Calculated properties

PBEsol run on RbPt2B2 (space group C2/m) finished: volume = 20.8 Å³/atom
r2SCAN+rVV10 run on BN (space group Immm) finished: volume = 6.9 Å³/atom [lab value: BN (F-43m): volume = 5.91 Å³/atom (diffraction)]
HSE06 run on YBi(AsO4)2 (space group I-4m2) finished: volume = 13.7 Å³/atom
r2SCAN+rVV10 run on CaBiI (space group P4/nmm) finished: volume = 32.3 Å³/atom
vdW-DF3-opt2 run on Ga3As2SCl (space group Pmn2_1) finished: volume = 24.1 Å³/atom
r2SCAN+D4 run on Hg2AsBr (space group Pmma) finished: volume = 30.8 Å³/atom
r2SCAN run on Mg2Hf (space group I4/mmm) finished: volume = 21.7 Å³/atom
r2SCAN run on ZnBe2F6 (space group C2) finished: volume = 12.3 Å³/atom
r2SCAN run on LiF (space group P6_3/mmc) finished: volume = 8.3 Å³/atom [lab value: LiF (Fm-3m): volume = 8.17 Å³/atom (diffraction)]
r2SCAN+rVV10 run on ThNCl (space group P4/nmm) finished: volume = 19.2 Å³/atom
r2SCAN run on CuAu3 (space group Pm-3m) finished: volume = 16.2 Å³/atom [lab value: volume = 15.76 Å³/atom (diffraction)]
r2SCAN run on PbLaAlS4 (space group P2_1) finished: volume = 25.4 Å³/atom
r2SCAN run on Pa4Co4InSn3 (space group P-43m) finished: volume = 21.2 Å³/atom
HSE06 run on sillimanite (Al2SiO5) (space group Pnma) finished: volume = 10.4 Å³/atom [lab value: volume = 10.38 Å³/atom (298 K, diffraction)]
r2SCAN run on ZrRuSb (space group P-62m) finished: volume = 18.9 Å³/atom
PBEsol run on La2SiBr2 (space group P2_1/m) finished: volume = 27.8 Å³/atom